Calculated properties

crystal, space group, case, functional, remark, calculated band gap [eV], lab value
PbGe5C2, P3m1, P = 1 GPa, revPBE, -, 0.0, -
Pb4Bi2S5Te2, R-3m, -, HSE06, -, 0.9, -
PbSrTiZrO6, F-43m, -, HSE06, -, 4.0, -
CoZnO2, P3m1, -3% biaxial strain in the (0001) plane, LDA, not the ground state, 0.0, -
Zr4WC5, R-3m, uniaxially strained by -1.2% along [0001], PBEsol, -, 0.0, -
Hf3Co2Si3, Cmcm, +1% biaxial strain in the (001) plane, PW91, -, 0.0, -
GeSb2Se2Te2, -, "free-standing 2D crystal, uniaxially strained in-plane by +1%, normal to a shortest lattice vector", HSE06@PBE, -, 0.8, -
PbFCl-type CaFCl, -, P = 2.5 GPa, PBEsol, -, 5.5, -
cubic LaAlO3, Pm-3m, +0.8% biaxial strain in the (001) plane, HSE06@PBE, -, 5.1, "unstrained LaAlO3 (R-3c): band gap = 5.6 eV (single crystal, optical measurement)"
Al5InP6, P31m, -, HSE06@PBE, -, 2.6, -
ScAl3O6, R3, -, GW (G0W0 from PBE), -, 8.0, -
WMoSSe3, P3m1, "biaxial ε_∥ = -1.5%, (0001) plane", LDA, -, 0.7, -